formula; space group; measured; theory; average volume per atom [A^3/atom]
GaHg2NaO4; I-42m, No. 121; -; r2SCAN0; 15.1
TiNbMn4; P-3m1; -; DFT (PBEsol); 12.4
AgYS2; P2/m, No. 10; -; DFT (PBEsol); 22.3
Sn3Ni2RhSc3; P-62m, No. 189; -; r2SCAN+rVV10; 17.9
CuSrBaAsO; Pm, No. 6; -; r2SCAN+rVV10; 22.5
Be2GeSiAs2P2; P1, No. 1; -; HSE06 hybrid DFT; 18.0
B3N2As; I-4m2, No. 119; -; DFT (PBEsol); 8.1
Co6PdMn; P-6m2, No. 187; -; PET-OMat-S (machine-learned potential); 11.7
Hf2RhAu3; P4mm; -; DFT (PBEsol); 17.4
AgAu3; P-6m2, No. 187; -; EAM (force field); 17.0
CsKTe; P4/nmm; -; DFT (PBEsol); 45.4
La2I5; P2_1/m, No. 11; volume 39.52 Å³/atom (293 K, diffraction); DFT (PBEsol); 38.1